Computed values

Calculations on cubic KBH4 (space group F-43m, cubic) (uniaxially strained by +2% along [110], zero transverse strain) with r2SCAN meta-GGA yield a theoretical bandgap energy of 6.6 eV. Calculations on Ba4Zr3MnO12 (space group P4/mmm) with r2SCAN meta-GGA yield a maximum site-projected spin moment of 3.230 μB. With DFT (PBEsol), we obtain for WVC2 (space group Pmm2) (+3% biaxial strain in the (001) plane, other dimensions held) an average nearest-neighbor distance of 2.180 angstrom, a minimum first-shell distance around C of 2.180 angstrom and a maximum first-shell bond length around carbon of 2.209 angstrom. With RPBE+D3, we obtain for In3SrNaP4 (space group P-43m, cubic) a formation energy from the elements of -0.3 eV/atom. With DFT-LDA, we obtain for PbZrO3 (space group Amm2) (at 3 GPa) an average volume per atom of 14 Å³/atom. When PbZrO3 (Amm2) at ambient pressure is measured, the volume is 14.36 Å³/atom (diffraction). Calculations on PtGe3Se3Te (space group P4/mmm, tetragonal) (+1% [110] uniaxial strain) with r2SCAN meta-GGA yield a ΔE vs. the undeformed cell of 0.470 meV atom⁻¹ and a uniaxial normal stress (compression negative) of 0.766 GPa. Calculations on MnTe (space group Cmcm, orthorhombic) (-2% [010] uniaxial strain) with MACE-MPA-0 (machine-learned potential) (remark: doubtful: it relaxed to a cell whose proportions differ from the given one's by over 8%) yield an average volume per atom of 24 Å³/atom. In experiments on unstrained MnTe (P63/mmc), the volume is 25.08 Å³/atom (diffraction). Calculations on Cu4AgAs3S4 (space group Pm, monoclinic) ((001) biaxial strain, ε = -1.5%) with PET-MAD-S 1.6 (machine-learned potential) yield an average volume per atom of 19 Å³/atom. Calculations on Mo2Se3Te (space group P3m1) (+0.75% uniaxial strain along [0001]) with GW (G0W0@PBE) yield a theoretical minimum direct band gap of 1.461 eV. In experiments on Mo2Se3Te (alloy, P63/mmc), the optical gap is 1.42 eV (1 layer, photoluminescence peak). Calculations on Pb2Mg2As3P (space group R3m, rhombohedral) with r2SCAN meta-GGA yield a theoretical bandgap energy of 0.0 eV. Calculations on TiHfSr2O6 (space group Pmm2, orthorhombic) with PET-OMAD-S (machine-learned potential) yield an average volume per atom of 13 Å³/atom. With SevenNet-0 (machine-learned potential), we obtain for Ag3Co3Fe2 (space group P4mm, tetragonal) (+2.4% [100] uniaxial strain) a ΔE vs. the undeformed cell of 1.478 meV atom⁻¹ and a uniaxial normal stress (compression negative) of 1.468 GPa. With r2SCAN meta-GGA, we obtain for Zr2CSn MAX phase (space group P63/mmc) (+1.6% uniaxial strain along [11-20]) an electronic density of states near the Fermi level (within about 0.2 eV) of 0.371 states/eV per atom, a ΔE vs. the undeformed cell of 2.730 meV atom⁻¹ and a uniaxial normal stress (compression negative) of 3.119 GPa. With PET-OMat-S (machine-learned potential), we obtain for Sn2Au3Co3 (space group P-6m2, hexagonal) a bulk modulus B of 110 GPa. With r²SCAN+rVV10, we obtain for NiCo3RuSi10 (space group Cm, monoclinic) an electronic density of states near the Fermi level (within about 0.4 eV) of 0.325 states/eV per atom. With r²SCAN+rVV10, we obtain for Pt5CoFe2 (space group P4/mmm, tetragonal) an electronic density of states near the Fermi level (within about 0.2 eV) of 0.456 states/eV per atom, a spin polarization ratio near the Fermi energy of -14.74 % and a maximum site-projected spin moment of 3.401 μB. With PBE+D3, we obtain for alpha-AlCuCl4 a theoretical minimum direct band gap of 2.803 eV. Experimentally, it has an optical gap of 4.3 eV (powder, diffuse reflectance edge). With DFT (PBEsol), we obtain for stannite-type SnCoCu2Se4 ((110) biaxial strain, ε = +2.4%) a net magnetic moment μ of 0.3 μB/atom. Calculations on AlBAs2 (space group P-6m2, hexagonal) with r²SCAN+D3(BJ) (remark: doubtful: it relaxed to a cell whose proportions differ from the given one's by over 8%) yield an average volume per atom of 23 Å³/atom. With DFT (PBEsol), we obtain for B2 CaCd (space group Pm-3m) (remark: without LO-TO splitting) a highest phonon wavenumber at q = 0 (without LO–TO splitting) of 150 cm-1. With DFT (PBEsol), we obtain for NiPdCoMn (space group Pmm2, orthorhombic) ((100) biaxial strain, ε = +0.75%) a net magnetic moment μ of 1.6 μB/atom. Calculations on SnC2Si9 (space group P3) (-2% biaxial strain in the (0001) plane) with DFT (PBE) yield a lattice strain perpendicular to the (0001) planes of 0.743 %. With PET-OMAD-S (machine-learned potential), we obtain for Ti4Zr3N7 (space group C2/m, monoclinic) (+1.6% [001] uniaxial strain) an average volume per atom of 11 Å³/atom. With DFT (PBE), we obtain for PtKRbI6 (space group F-43m, cubic) a theoretical bandgap energy of 0.3 eV. With DFT (PBEsol), we obtain for Y4ScInN6 (space group P-6m2, hexagonal) an average volume per atom of 16 Å³/atom. Calculations on CoRu (space group R-3m, rhombohedral) with vdW-DF (remark: not the ground state) yield a theoretical bandgap energy of 0.0 eV. With r2SCAN meta-GGA, we obtain for TiCoF6 (space group Fm-3m, cubic) ((001) biaxial strain, ε = -4.5%) (remark: not the ground state; doubtful: the cells may be in different spin or electronic states, so their differences needn't come from the stated change) a ΔE vs. the undeformed cell of 9.906 meV atom⁻¹. Calculations on SiSe2 (space group Pa-3, cubic) with PBEsol+D3 yield an average volume per atom of 19 Å³/atom. Experiment gives SiSe2 (Ibam) a volume of 28.28 Å³/atom (diffraction). With DFT (PBE), we obtain for AlInN2 (space group P3m1, trigonal) (+3.6% shear, axes [1-100] and [0001]) a ΔE vs. the undeformed cell of 3.215 meV atom⁻¹ and a shear stress σs of 2.154 GPa. Calculations on beta-Ge3N4 with DFT (PBEsol) yield an ε(0) of 10. In the lab, Ge3N4 (phase not stated) shows a static permittivity of 6.5 (film). Calculations on TaLuS4 (space group P-4m2, tetragonal) with DFT (PBEsol) yield a mass density of 6.759 g cm⁻³, an average nearest-neighbor distance of 2.514 angstrom, a cell length a of 4.305 angstrom, a unit-cell parameter c of 6.417 angstrom and an average distance from the S site to its first coordination shell of 2.817 angstrom. Calculations on BiP3Se2Te4 (space group Imm2, orthorhombic) with PW91 (remark: doubtful: it includes the strain energy of another functional's geometry) yield a formation energy from the elements of 0.2 eV/atom.